Simulation summary

## SiO₂ (C222₁, No. 20), under an applied pressure of 6 GPa
PET-OMAD-S (machine-learned potential) results
average volume per atom: 12 Å^3/atom
experiment: SiO2 (C2221) at ambient pressure: volume 15.08 Å³/atom (diffraction)

## Sn₃TeS₂Se₃ (P3m1, No. 156)
rVV10 results
remark: without LO-TO splitting
ω_max(Γ): 288 1/cm

## Sc₄Se₃SCl₄ (Fmm2, No. 42), +1% (001) biaxial strain
DD-RSH-CAM results
theoretical bandgap energy: 3.2 eV

## Rb₄AuBr₃ (Cmmm, No. 65)
DFT-LDA results
formation enthalpy: -1.5 eV atom⁻¹

## Ge2MnSe4 (R-3m), at 2 GPa
rVV10 results
lowest zone-center optical phonon frequency (negative if imaginary): 38.55 1/cm

## BaLaIr₂Ge₂ (P4mm, No. 99)
vdW-DF-C09 results
mean density of states in a window of roughly ±0.2 eV centred on EF: 0.507 states/eV per atom

## MgZn3Se4 (R3m), on the lattice of CdZn3Se4
r²SCAN results
remark: without LO-TO splitting
ω_max(Γ): 310 1/cm

## half-Heusler ErPdSb
HSE results
average volume per atom: 23 Å^3/atom

## ScAg₂Si₂ (I4/mmm, No. 139), keeping the EuAg₂Si₂ lattice
HSE results
lowest zone-center optical phonon frequency (negative if imaginary): 38.71 1/cm

## Cd4Zn2Se5Te (P3m1), at 1.5 GPa
GGA-PBEsol results
theoretical bandgap energy: 0.0 eV

## SiGeO₄ (Cc, No. 9), +0.8% (001) biaxial strain
r²SCAN results
average volume per atom: 16 Å^3/atom

## Hf₆Nb₂WIn₃ (Cmmm, No. 65)
PET-OMat-S (machine-learned potential) results
compression modulus: 112 GPa